r2SCAN+rVV10 run on Hf2ZrGe3Sb2Te (Pnma) finished: net magnetization = 0.00 μB per atom
HSE06 run on PaO(BO₃) (Pmma) finished: calculated smallest valence-to-conduction band separation at the same k-point = 4.94 eV
r2SCAN run on WReB₄ (Pmma), (013) slab finished: E_vac − EF = 4.67 eV
HSE06 run on LiY₂AgTe₄ (P2₁) finished: calculated smallest valence-to-conduction band separation at the same k-point = 1.48 eV
HSE06 run on Ba3(AsO4)2 (R-3m) finished: HSE06 conduction-band complexity factor = 1, HSE06 electron effective mass along the lightest direction = 0.38 m_e, HSE06 conduction-band effective mass in the heavy-mass direction = 0.43 m_e, smallest HSE06 direct gap between the first and second conduction bands near the band edge = 0.79 eV, assured electron complexity factor (HSE06) = 1, assured HSE06 electron DOS effective mass = 0.40 m_e
RPBE run on Pd₆Ge₂Te (P-62m), (10-11) slab finished: DFT-RPBE adsorption energy E_ads of H = -0.07 eV
r2SCAN+U run on Bi₄V₂W₂O₁₇ (P1) finished: formation energy = -1.96 eV/atom
r2SCAN run on MgO (R-3m) finished: average volume per atom = 9.3 Å³ per atom; vs measured: MgO (Fm-3m): volume = 9.31 Å³/atom (296 K, diffraction)
r2SCAN run on TaNb₂C₃ (I4/mmm) finished: modulus of rigidity (G) = 223 GPa, Young's modulus E = 543 GPa
r2SCAN run on Fe₂Co₃Pd₅ (P4/mmm) finished: density ρ = 10.33 g/cm3, energy above the convex hull of competing phases = 44 meV/atom, cohesion energy = 4.48 eV/atom, DOS at the Fermi level = 0.85 per eV per atom
r2SCAN run on PaPt₂In (Pnma) finished: density ρ = 14.70 g/cm3, energy above the convex hull of competing phases = 173 meV/atom, cohesion energy = 5.80 eV/atom, DOS at the Fermi level = 0.77 per eV per atom
r2SCAN+rVV10 run on YBi₆SbS₁₂ (P2₁/m) finished: density ρ = 6.29 g/cm3, energy above the convex hull of competing phases = 16 meV/atom, cohesion energy = 3.63 eV/atom
r2SCAN run on W7ReSi4 (P4mm), (001) surface finished: r²SCAN adsorption energy of H₂O = -0.52 eV
r2SCAN+rVV10 run on CsRbAl₂Te₄ (C2/c) finished: bulk modulus = 22 GPa
PBEsol run on NaLiHfZr₃N₆ (P3₁12), (2-1-13) slab finished: surface energy σ = 1.34 J/m²
HSE06 run on Rb₂CdSiTe₄ (I-42m) finished: calculated electronic band gap = 1.97 eV